Simulation summary

Experimentally, SbTeI (C2/m) has a formation enthalpy of -55.9 kJ/mol (at 298 K, by electromotive force measurements). Calculations on antimony telluroiodide (SbTeI) [C2/m] with r2SCAN yield a formation enthalpy of -0.27 eV per atom.